crystal & symmetry & system & functional & remark & volume per atom [Å³/atom] & measured \\
\hline
BeHgCdO$_{3}$ & Imm2 & - & SevenNet-0 (machine-learned potential) & - & 13.1 & - \\
BiSBr & P21/m & -1.6% biaxial strain in the (100) plane & HSE06+D3 & - & 30.8 & unstrained BiSBr (Pnma): volume 26.00 Å³/atom (diffraction) \\
Cr$_{2}$Ru$_{5}$Ir & I4/mmm & - & PET-OMat-S (machine-learned potential) & not the ground state & 13.4 & - \\
Hg$_{3}$CdTe$_{4}$ & P$\bar{4}$3m & - & PET-MAD-S 1.6 (machine-learned potential) & - & 35.5 & - \\
CdHgS$_{2}$ & P$\bar{4}$m2 & 3/3 superlattice & PET-MAD-S 1.6 (machine-learned potential) & - & 25.8 & - \\
AgLa2Y & P4/mmm & - & LDA & - & 28.1 & - \\
NbTaW & Imma & - & r²SCAN & - & 18.1 & - \\
VNb$_{2}$TaC$_{4}$ & Pmmm & - & r²SCAN & - & 10.7 & - \\
cubic GaN & - & - & PBEsol+D3(BJ) & - & 11.7 & GaN (P63mc): volume 11.52 Å³/atom (diffraction) \\
AsP$_{3}$ & R3 & - & r²SCAN & - & 20.6 & - \\
LiSnAs & R$\bar{3}$m & - & PET-OMAD-S (machine-learned potential) & - & 21.8 & - \\
CaSn$_{2}$ & P$\bar{3}$m1 & - & SOGGA & - & 29.0 & - \\